First-principles data

Ca6Se3O2 (C2/m), +1% biaxial strain in the (001) plane / vdW-DF2 (remark: without LO-TO splitting) / highest zone-center phonon frequency 303 cm⁻¹
InAl3AsBi3 (Amm2) / HISS / calculated band gap 0.5 eV
Mo3WN8 (P-6m2) / RPA@r2SCAN / energy of mixing from MoN2 and WN2 in the P-6m2 structure -1.838 meV/atom
Ti2HfC2N (P3m1) / LDA (VWN) / calculated band gap 0.0 eV
indium phosphide, -0.75% biaxial strain in the (110) plane / GGA-PBEsol / volume 25 Å³ per atom [expt.: unstrained InP (F-43m): volume 25.41 Å³/atom (diffraction)]
Sn3RuLa (I4mm) / DFT-LDA (remark: doubtful: it includes the strain energy of another functional's geometry) / formation energy -0.5 eV per atom
Ag3Pt (C2/m) / EAM (force field) (remark: without LO-TO splitting) / highest zone-center phonon frequency 195 cm⁻¹
CeAg2CsCl6 (R3) / MACE-MPA-0 (machine-learned potential) (remark: without LO-TO splitting) / highest zone-center phonon frequency 223 cm⁻¹
NbTiC (P4/nmm) / mBEEF / density of states within about 0.2 eV of the Fermi level 0.577 states/eV per atom
TiMo2Ru (I4/mmm) / r²SCAN / resistivity at 300 K 20 μΩ cm
AgAu5 (Cmmm), +0.5% uniaxial strain along [010] / r²SCAN / volume 17 Å³ per atom
NaTlFe2S4 (Cm) / PET-OMat-S (machine-learned potential) (remark: not the ground state) / volume 22 Å³ per atom
AgMoHf2 (P4/mmm) / PBEsol+DMFT / largest lasting moment of a d shell in the paramagnet 0.053 μB / largest instantaneous moment of a d shell 1.689 μB / mass enhancement of the quasiparticles 1.035
Cd8S3SeTe4 (P3m1) / PET-OMat-S (machine-learned potential) / volume 32 Å³ per atom
ZnHg3SeS2Te (Cm) / optPBE-vdW / volume 29 Å³ per atom
ThAg2Rb2O4 (C2/m) / MACE-MPA-0 (machine-learned potential) / bulk modulus 47 GPa
Rb6Cl2IBr3 (C2) / HSE (remark: doubtful: it includes the strain energy of another functional's geometry) / energy of mixing from Rb3ClBr2 and Rb3ClI2 in the Immm structure 3.318 meV/atom
MgHf2Ir3 (P4/mmm) / GGA-PBEsol (remark: without LO-TO splitting) / highest zone-center phonon frequency 326 cm⁻¹
Mg4SSeTe2 (Cm) / HSE (remark: without LO-TO splitting) / highest zone-center phonon frequency 336 cm⁻¹
Ba2CoI6 (C2/m) / r2SCAN+rVV10 / formation energy -1.7 eV per atom
CuAu-ordered Al0.5Ga0.5N (P-4m2), 1 + 1 superlattice / GLLB-SC / calculated band gap 4.5 eV
niobium dioxide (Cm) / rVV10 / volume 13 Å³ per atom [expt.: NbO2 (I41/a): volume 11.68 Å³/atom (diffraction)]
In3NPAs (P3m1), at 4 GPa / r²SCAN / lattice constant a 3.934 Å / lattice constant c 9.810 Å / density 5.865 g/cm³ / mean distance to the nearest neighbour 2.345 Å / shortest distance from As to its first shell of neighbours 2.529 Å / longest distance from As to its first shell of neighbours 2.571 Å
ZnMnGe (P4/nmm) / r²SCAN (remark: not the ground state) / volume 16 Å³ per atom